Formula, Symmetry, Case, Theory, Remark, Result, experiment
In2Sc2YN5, "Immm, #71", biaxially strained by +0.8% in the (001) plane, DFT-PBE, -, strain energy per atom 1.858 meV/atom; mean biaxial stress (tension positive) 2.887 GPa, -
Al5NP4, "Imm2, #44", uniaxially strained by -1.6% along [010], DFT-PBE, -, volume per atom 18 Å3/atom, -
ZrTiSe4, P2/m, -, PBE+D3(BJ), -, smallest first-neighbour distance of selenium 2.570 Å; maximum distance from Se to its first-shell neighbors 2.664 Å, -
WMoPb2O8, "I-4, #82", uniaxially strained by -3% along [110], GLLB-SC, doubtful, hole effective mass (harmonic mean over directions) 1.364 mₑ, -
daubréelite (Cr2FeS4), -, at a pressure of 5 GPa, LAK, -, "near-Fermi-level density of states (DOS, window half-width ≈ 0.4 eV) 0.384 states/eV per atom; spin polarisation in the vicinity of the Fermi level 99.90 %; largest local spin magnetic moment μ_spin 3.448 Bohr magnetons", "Cr2FeS4 (Fd-3m) at ambient pressure: ordered moment 4.2 μB (powder, for Fe, neutron diffraction)"
Pd4PtRuSi6, "I-42m, #121", -, PET-OMat-S (machine-learned potential), -, softest optical mode frequency at q = 0 (negative if unstable) -101.5 cm^-1, -
TaScC2, "R-3m, #166", -, DFT-PBEsol, -, compression modulus 248 GPa, -
PdSb2S6, "C2/m, #12", -, DFT-r2SCAN, -, "near-Fermi-level density of states (DOS, window half-width ≈ 0.2 eV) 0.278 states/eV per atom", -
PdPtSe4, "P21/c, #14", biaxially strained by -1% in the (001) plane, rev-vdW-DF2, -, strain energy per atom 1.717 meV/atom; mean biaxial stress (tension positive) -1.204 GPa, -
Ni2Co5Fe7, "Cmmm, #65", [100]–[001] shear strain: +6.75%, PET-OMat-S (machine-learned potential), -, strain energy per atom 18.53 meV/atom; shear stress τ 7.737 GPa, -
La2TiRuO6, P4/mmm, at 6 GPa, DFT-r2SCAN, -, unit-cell edge length a 3.939 Å; lattice parameter c 7.714 Å; mass per unit volume 7.252 g/cm^3; nearest-neighbor distance averaged over all atoms 2.083 Å; smallest first-neighbour distance of titanium 1.874 Å; maximum distance from Ti to its first-shell neighbors 1.970 Å, -
Zr2WHfSi4, "Pm, #6", -, PET-OMat-S (machine-learned potential), -, compression modulus 158 GPa, -